InPS in Pnma by r2SCAN+rVV10 → formation energy -0.40 eV/atom
HfB2O5 in Pmn2_1 by r²SCAN → formation energy -2.94 eV/atom
BeGeP2 in P-4m2 by r²SCAN → formation energy -0.34 eV/atom
V3ZnMgPb2KO12 in Cc by r2SCAN+U → formation energy -2.23 eV/atom
MoBa2O5 in Pna2_1 by r²SCAN → formation energy -2.82 eV/atom
K2ZnV2O7 in P42/mnm by r2SCAN+rVV10 → formation energy -2.44 eV/atom
hexagonal La2O3 in P-3m1 by r²SCAN → formation energy -3.68 eV/atom; vs experimental value: formation enthalpy -1793.7 kJ/mol (A-type hexagonal)
Y2CS in P63/mmc by HSE06 → formation energy -1.45 eV/atom
CaTi2O5 in Pmmn by r2SCANh → formation energy -3.42 eV/atom
Rb2KBi2ScS6 in P-3m1 by r2SCAN+rVV10 → formation energy -1.28 eV/atom
Mo4Nb3Sr3S14F3 in P1 by r²SCAN → formation energy -1.78 eV/atom
SnSe2 in R-3m by r2SCAN+rVV10 → formation energy -0.44 eV/atom; vs experimental value: SnSe2 (P-3m1): formation enthalpy -120 kJ/mol (298 K, thermochemical tables)
CuBiOS in P4/nmm by r2SCAN+rVV10 → formation energy -0.81 eV/atom
Pd3Cu2O8 in P-1 by r2SCAN+U → formation energy -0.61 eV/atom
defect chalcopyrite In2HgTe4 in I-4 by r2SCAN+rVV10 → formation energy -0.38 eV/atom
BiAu3La3Sb3 in R3m by HSE06 → formation energy -0.92 eV/atom
Mg3CuRbTe4 in Pm by HSEsol → formation energy -0.90 eV/atom
RuZnO4 in P2/c by r²SCAN → formation energy -1.12 eV/atom
Ca8Li2O9 in P-3m1 by r²SCAN → formation energy -3.02 eV/atom
triclinic WO3 in P-1 by r²SCAN → formation energy -2.31 eV/atom; vs experimental value: formation enthalpy -843 kJ/mol (triclinic)
Y2Ir3Cu in R-3m by r²SCAN → formation energy -0.72 eV/atom
Ag2Mg5Sb4 in I-42m by r²SCAN → formation energy -0.36 eV/atom
GeBr2 in R-3m by r2SCAN+D4 → formation energy -0.55 eV/atom
V3Ni2Pb2AgO12 in I4_1/acd by r2SCAN+U → formation energy -1.85 eV/atom
SnBa3Te4Br2 in Cmc2_1 by r²SCAN → formation energy -1.67 eV/atom
Na2Sr2N in P-3m1 by r²SCAN → formation energy -0.41 eV/atom
ThMo2O6 in Pnma by r2SCAN+U → formation energy -2.71 eV/atom
wurtzite HgSe, spin-unpolarized by HSE06+D3 → formation energy -0.27 eV/atom; vs experimental value: HgSe (α, F-43m): formation enthalpy -57.011 kJ/mol (298 K)
Sn2SbTe2 in R3m by r²SCAN → formation energy -0.20 eV/atom
Dy2BaO4 in Pnma by r²SCAN → formation energy -3.61 eV/atom
Bi2CaSr6F10 in I4/mmm by r²SCAN → formation energy -3.57 eV/atom
FeCoBe2 in I4/mmm by r²SCAN → formation energy -0.10 eV/atom